Sr2TiNbO6 (P4/mmm) was studied in MACE-MPA-0 (machine-learned potential), where its Voigt–Reuss–Hill shear modulus equals 89.23 GPa, its Young's modulus E in the Hill approximation equals 227.5 GPa, its elastic constant C11 equals 283.6 GPa, its elastic constant C12 equals 124.1 GPa, its elastic constant C13 equals 94.31 GPa and its elastic constant C33 equals 322.2 GPa. Al3Fe (Pm-3m) was studied in EAM (force field), where its Voigt–Reuss–Hill shear modulus equals 46.11 GPa, its Young's modulus E in the Hill approximation equals 122.1 GPa, its elastic constant C11 equals 161.7 GPa, its elastic constant C12 equals 92.72 GPa, its elastic constant C44 equals 56.01 GPa and its Poisson's ratio (Voigt–Reuss–Hill average) equals 0.324. Measurements on Al3Fe (C2/m) find a Young's modulus of 136 GPa. Within GGA-PBEsol, CdHgSSe (P3m1, No. 156) (remark: doubtful) is found to have a Voigt–Reuss–Hill shear modulus of 14.64 GPa, a Young's modulus E in the Hill approximation of 40.36 GPa, an elastic constant C11 of 76.10 GPa, an elastic constant C12 of 48.90 GPa, an elastic constant C13 of 39.86 GPa and an elastic constant C33 of 88.55 GPa. Within PET-OMat-S (machine-learned potential), AuScTe2 (R3m, No. 160) is found to have a Voigt–Reuss–Hill shear modulus of 3.96 GPa, a Young's modulus E in the Hill approximation of 10.80 GPa, an elastic constant C11 of 39.74 GPa, an elastic constant C12 of 28.99 GPa, an elastic constant C13 of 3.76 GPa and an elastic constant C33 of 9.48 GPa. NiPd (Pm-3m, No. 221) (P = 1.5 GPa) was studied in SevenNet-0 (machine-learned potential), where its Voigt–Reuss–Hill shear modulus equals 46.55 GPa, its Young's modulus E in the Hill approximation equals 129.6 GPa, its elastic constant C11 equals 221.4 GPa, its elastic constant C12 equals 189.2 GPa, its elastic constant C44 equals 91.46 GPa and its Poisson's ratio (Voigt–Reuss–Hill average) equals 0.392. Within PET-OMat-S (machine-learned potential), Nb2MoRu9 (P4/mmm, No. 123) is found to have a Voigt–Reuss–Hill shear modulus of 122.5 GPa, a Young's modulus E in the Hill approximation of 317.9 GPa, an elastic constant C11 of 367.0 GPa, an elastic constant C12 of 208.9 GPa, an elastic constant C13 of 211.3 GPa and an elastic constant C33 of 361.9 GPa. Sn (P63/mmc, No. 194) was studied in PET-OMAD-S (machine-learned potential), where its Voigt–Reuss–Hill shear modulus equals 17.32 GPa, its Young's modulus E in the Hill approximation equals 45.61 GPa, its elastic constant C11 equals 65.72 GPa, its elastic constant C12 equals 31.08 GPa, its elastic constant C13 equals 27.05 GPa and its elastic constant C33 equals 70.61 GPa. Measurements on Sn (I41/amd) find a Young's modulus of 45 GPa (293 K). Measurements on Sn (β-Sn (white), I41/amd) find a shear modulus of 19.9 GPa. Within MACE-MPA-0 (machine-learned potential), Mg2AsCl (R3m, No. 160) (remark: doubtful: it relaxed to a cell whose proportions differ from the given one's by over 8%) is found to have a Voigt–Reuss–Hill shear modulus of 12.16 GPa, a Young's modulus E in the Hill approximation of 32.46 GPa, an elastic constant C11 of 68.18 GPa, an elastic constant C12 of 41.16 GPa, an elastic constant C13 of 13.89 GPa and an elastic constant C33 of 41.59 GPa. Within GGA-PBEsol, Mg2CdZnS4 (C2/m, No. 12) is found to have a Voigt–Reuss–Hill shear modulus of 44.24 GPa, a Young's modulus E in the Hill approximation of 112.8 GPa, a Poisson's ratio (Voigt–Reuss–Hill average) of 0.275, a longitudinal sound velocity vl (polycrystalline) of 5.848 km/s and an aggregate shear-wave velocity VS of 3.256 km/s. Mg3N2O8 (P21/c, No. 14) was studied in GGA-PBE, where its Voigt–Reuss–Hill shear modulus equals 41.98 GPa, its Young's modulus E in the Hill approximation equals 104.8 GPa, its Poisson's ratio (Voigt–Reuss–Hill average) equals 0.249, its longitudinal sound velocity vl (polycrystalline) equals 6.848 km/s and its aggregate shear-wave velocity VS equals 3.961 km/s. YSc2F9 (Cmmm) was studied in PET-MAD-S 1.6 (machine-learned potential), where its Voigt–Reuss–Hill shear modulus equals 36.32 GPa, its Young's modulus E in the Hill approximation equals 95.89 GPa, its Poisson's ratio (Voigt–Reuss–Hill average) equals 0.320, its longitudinal sound velocity vl (polycrystalline) equals 7.098 km/s, its aggregate shear-wave velocity VS equals 3.652 km/s and its θD^el equals 466.6 K. CaSbSe3 (R-3, No. 148) was studied in PET-OMAD-S+D3(BJ) (machine-learned potential), where its Voigt–Reuss–Hill shear modulus equals 20.79 GPa, its Young's modulus E in the Hill approximation equals 50.81 GPa, its elastic constant C11 equals 65.10 GPa, its elastic constant C12 equals 14.38 GPa, its elastic constant C13 equals 15.90 GPa and its elastic constant C33 equals 52.66 GPa. Within MACE-MPA-0 (machine-learned potential), PtCoGeSi (Pmn21, No. 31) is found to have a Voigt–Reuss–Hill shear modulus of 70.03 GPa and a Young's modulus E in the Hill approximation of 183.8 GPa. diamond cubic Si (Fd-3m, No. 227) was studied in GGA-PBE, where its Voigt–Reuss–Hill shear modulus equals 62.67 GPa, its Young's modulus E in the Hill approximation equals 152.2 GPa, its elastic constant C11 equals 153.2 GPa, its elastic constant C12 equals 56.81 GPa and its elastic constant C44 equals 74.73 GPa. In the lab, Si (Fd-3m) shows a shear modulus of 64.5 GPa, a Young's modulus of 165 GPa (bulk), a C11 of 166 GPa (diamond, ultrasonic wave propagation), a C12 of 63.9 GPa (diamond cubic, single crystal, 300 K, picosecond acoustics phonon imaging) and a C44 of 79.6 GPa (cubic, single crystal, 298 K). Within PET-OMat-S (machine-learned potential), Fe3Ni5Pt8 (Amm2, No. 38) is found to have a Voigt–Reuss–Hill shear modulus of 103.9 GPa and a Young's modulus E in the Hill approximation of 264.7 GPa. Within EAM (force field), Fe12Pt3Pd (I4/mmm, No. 139) is found to have a Voigt–Reuss–Hill shear modulus of 40.04 GPa, a Young's modulus E in the Hill approximation of 110.4 GPa, an elastic constant C11 of 240.3 GPa, an elastic constant C12 of 74.31 GPa, an elastic constant C13 of 144.0 GPa and an elastic constant C33 of 162.7 GPa. Within PET-OMAD-S (machine-learned potential), ordered Si0.5Ge0.2Sn0.3 (R3m, No. 160) is found to have a Voigt–Reuss–Hill shear modulus of 21.40 GPa, a Young's modulus E in the Hill approximation of 57.65 GPa, an elastic constant C11 of 94.48 GPa, an elastic constant C12 of 43.79 GPa, an elastic constant C13 of 43.26 GPa and an elastic constant C33 of 117.1 GPa. Within PET-MAD-S 1.6 (machine-learned potential), Au3CuBi4 (P2/m) is found to have a Voigt–Reuss–Hill shear modulus of 18.85 GPa, a Young's modulus E in the Hill approximation of 52.34 GPa, a Poisson's ratio (Voigt–Reuss–Hill average) of 0.389, a longitudinal sound velocity vl (polycrystalline) of 2.872 km/s, an aggregate shear-wave velocity VS of 1.226 km/s and a θD^el of 141.7 K. Cd3Hg3S5Se (Cm, No. 8) was studied in PET-OMat-S (machine-learned potential), where its Voigt–Reuss–Hill shear modulus equals 16.63 GPa and its Young's modulus E in the Hill approximation equals 44.88 GPa. Within r²SCAN, B2 ScPt is found to have a Voigt–Reuss–Hill shear modulus of 47.00 GPa, a Young's modulus E in the Hill approximation of 127.6 GPa, an elastic constant C11 of 198.7 GPa, an elastic constant C12 of 124.8 GPa, an elastic constant C44 of 55.21 GPa and a Poisson's ratio (Voigt–Reuss–Hill average) of 0.358. Within DFT-LDA, ordered CdSe0.5Te0.5 (R3m, No. 160) (lattice parameters set to Hg2SeTe values) is found to have a Voigt–Reuss–Hill shear modulus of 15.66 GPa, a Young's modulus E in the Hill approximation of 42.18 GPa, an elastic constant C11 of 70.76 GPa, an elastic constant C12 of 35.14 GPa, an elastic constant C13 of 31.16 GPa and an elastic constant C33 of 75.82 GPa. PbFe2SnO6 (R3, No. 146) was studied in PET-OMat-S (machine-learned potential), where its Voigt–Reuss–Hill shear modulus equals 52.21 GPa, its Young's modulus E in the Hill approximation equals 138.0 GPa, its elastic constant C11 equals 239.1 GPa, its elastic constant C12 equals 114.1 GPa, its elastic constant C13 equals 74.28 GPa and its elastic constant C33 equals 179.3 GPa. PbVCSn (P3m1, No. 156) was studied in PET-OMat-S (machine-learned potential), where its Voigt–Reuss–Hill shear modulus equals 28.21 GPa, its Young's modulus E in the Hill approximation equals 73.69 GPa, its elastic constant C11 equals 105.0 GPa, its elastic constant C12 equals 42.09 GPa, its elastic constant C13 equals 38.60 GPa and its elastic constant C33 equals 122.7 GPa. InLi7O4 (Pmmm, No. 47) was studied in MACE-MPA-0 (machine-learned potential), where its Voigt–Reuss–Hill shear modulus equals 27.55 GPa and its Young's modulus E in the Hill approximation equals 71.03 GPa.